Calculated properties

Compound & Space group & System & Method & Remark & net spin moment [μ_B/atom] & expt. \\
\hline
Fe2PtPd & Pmmm & (110) surface, 4.3 Å film & GGA-PBEsol & - & 1.74 & - \\
triclinic CuC2N2S2 & No. 2 & isolated sheet, 2L & PBE+D3(BJ) & not the ground state; doubtful & 0.14 & - \\
hexagonal Ru3Ga & No. 194 & (0001) surface, 6.5 Å slab & RPBE & - & 0.15 & - \\
tetragonal IrCoCdSi & No. 99 & - & optB88-vdW & - & 0.03 & - \\
beta-iron monoboride & No. 62 & (001) surface, 6.0 Å slab & GGA-PBE & - & 0.92 & - \\
monoclinic potassium trifluorochromate(II) & - & - & r²SCAN & - & 0.80 & - \\
tetragonal Mn2CoNi & No. 123 & (110) surface, 8.1 Å slab & WC & - & 2.03 & - \\
alpha-MnS & Fm-3m & (001) surface, 10.2 Å film & GGA-PBE & not the ground state & 2.36 & - \\
Co3Ge2 & P-6m2 & (11-20) surface, 7.9 Å film & r²SCAN & - & 0.80 & - \\
orthorhombic FePtNi2 & No. 47 & (110) surface, 6.3 Å slab & LDA & - & 1.18 & - \\
α-Sr2VO4 & No. 139 & (001) surface, 19.2 Å slab & r²SCAN & - & 0.14 & - \\
orthorhombic Fe2CoNi2 & No. 44 & - & WC & - & 1.63 & - \\
tetragonal lithium iron arsenide (LiFeAs) & No. 129 & (100) surface, 3.8 Å slab & r²SCAN & - & 0.85 & - \\
orthorhombic Ir2RuFe6Ni3 & No. 65 & - & GGA-PBEsol & - & 1.43 & - \\
monoclinic FeMoSi2 & No. 4 & (100) surface, 9.3 Å slab & r²SCAN+rVV10 & - & 0.52 & - \\
FeCoSi2 & P21 & (100) surface, 4.4 Å film & r²SCAN & - & 0.77 & - \\
cubic Ru2FeSi & No. 225 & (110) surface, 6.3 Å slab & GGA-PBEsol & - & 0.83 & - \\
hexagonal chromium monoselenide (CrSe) & No. 194 & (11-20) surface, 5.5 Å slab & GGA-PBE & not the ground state & 1.84 & - \\
SrRuO3 & I4/mcm & - & GGA-PBE & - & 0.36 & SrRuO3 (Pnma): saturation moment per atom = 0.32 μB \\
nickel (Ni) & - & film, in (111) orientation,, around 10 angstroms thick, outermost nickel swapped out for cobalt & GGA-PBE & - & 1.07 & - \\
L12 Fe3Pt & Pm-3m & - & LDA & - & 1.84 & Fe0.75Pt0.25 (alloy, Fm-3m): saturation moment per atom = 2.02 μB (experiment) \\
hexagonal CoCu & No. 194 & (10-10) surface, 8.6 Å slab & GGA-PBE & - & 0.86 & - \\
Cu3Au-type NiPt3 & - & - & r²SCAN+rVV10 & - & 0.46 & - \\
L12 MnPt3 & - & (111) surface, 20.1 Å slab & LDA & - & 1.03 & - \\
NiFe & - & film, in (110) orientation,, around 10 angstroms thick, outermost iron swapped out for manganese & WC & - & 1.84 & - \\
L10 NiPt & No. 123 & (110) surface, 5.8 Å slab & LDA (VWN) & - & 0.53 & - \\
C14 TaCo2 & No. 194 & (10-10) surface, 4.1 Å slab & r²SCAN+rVV10 & - & 0.93 & - \\
CoAl2 & - & film, in (001) orientation,, around 8 angstroms thick, outermost aluminum swapped out for ruthenium & GGA-PBE & - & 0.95 & - \\
hexagonal RhCo3 & No. 187 & - & GGA-PBE & - & 1.41 & - \\
VCr2Se2Te4 & - & isolated sheet & r²SCAN & - & 0.68 & - \\
CoPd2Ni3 & Amm2 & - & GGA-PBE & - & 0.75 & - \\
cubic iron monoaluminide (FeAl) & No. 221 & (110) surface, 10.2 Å slab & GGA-PBE & - & 0.63 & - \\